Computed values

tetragonal Ca4O5Pb (space group I4, No. 79) by SevenNet-0 (machine-learned potential) → atomic volume 15 Å^3/atom
monoclinic TaTe3 (space group P21/m, No. 11), two-dimensional crystal, 2 layers by HSE03 → computed bandgap 0.0 eV
monoclinic CoMg2RuSb2 (space group C2/c, No. 15), Cu incorporated on the Co sublattice, 1 in 4 by r2SCAN → cell length a 8.584 angstrom, b-axis length 12.45 angstrom, c-axis lattice parameter 6.029 angstrom, average nearest-neighbor distance at the 12-coordinate dopant site 2.826 angstrom, ΔV/V (per-atom volumes) 1.165 %
Cr (space group Im-3m), (311) surface, 3.8 Å film by r2SCAN (remark: doubtful) → computed bandgap 0.0 eV [experiment: bulk Cr (Im-3m): band gap 0 eV (a metal, no gap)]